Compound & Symmetry & System & Theory & Remark & Result & observed \\
\hline
sodium lithium nickel hydride Na$_{2}$LiNiH$_{6}$ & No. 225 & - & DFT-r2SCAN & - & calculated band gap 0.00 eV & - \\
Na2CdSiSeS3 & P2 & - & PET-OMat-S (machine-learned potential) & - & volume 22.5 Å³/atom & - \\
Sn$_{7}$SSe$_{5}$Te & No. 160 & - & DFT-r2SCAN & - & density 5.852 g/cm³; mean distance to the nearest neighbour 2.892 Å; lattice constant a 4.255 Å; lattice constant c 75.22 Å; mean distance from the Sn site to its first shell of neighbours 3.029 Å & - \\
potassium manganese arsenide KMn$_{4}$As$_{3}$ & No. 123 & - & DFT-r2SCAN & - & calculated band gap 0.00 eV & - \\
tetragonal BiOBr & No. 129 & -4.5% biaxial strain in the (001) plane, other dimensions held & MN15 & - & onset of strong absorption (10 per μm) 6.042 eV; reflectance at 589 nm 16.02 %; refractive index at 589 nm 2.334; extinction coefficient at 589 nm 0.000; refractive index at 193 nm 3.850; extinction coefficient at 193 nm 0.710 & BiOBr (layered BiOBr, P4/nmm): refractive index 2.2 (nanostructure, at 1550 nm, in the basal plane, spectral ellipsometry) \\
BaSrAl4O8 & P1 & - & MACE-MPA-0 (machine-learned potential) & - & volume 15.0 Å³/atom & - \\
hafnium tin manganese nitride HfSnMnN & No. 63 & - & DFT-PBEsol & - & density of states within about 0.2 eV of the Fermi level 0.806 states/eV per atom & - \\
potassium lithium gallium fluoride K$_{2}$LiGaF$_{6}$ & No. 225 & at 2.5 GPa & PBEsol+D3(BJ) & doubtful & hole mass (harmonic mean over directions) 2.567 m_e & - \\
C$_{4}$F$_{6}$ & No. 166 & at 3 GPa & r2SCAN+D3(BJ) & doubtful & mean electron mass 3.97 m_e & - \\
cesium gold fluoride CsAuF$_{6}$ & No. 148 & - & DFT-HSE06 & - & calculated smallest direct gap 4.769 eV & - \\
Pb$_{3}$SSe$_{2}$ & No. 164 & -0.75% biaxial strain in the (0001) plane & DFT-r2SCAN & without LO-TO splitting & top optical phonon 205 cm-1 & - \\
Co2O3 & Ia-3 & - & SevenNet-0 (machine-learned potential) & - & lowest optical phonon at the zone centre (negative if imaginary) 42.60 cm⁻¹ & - \\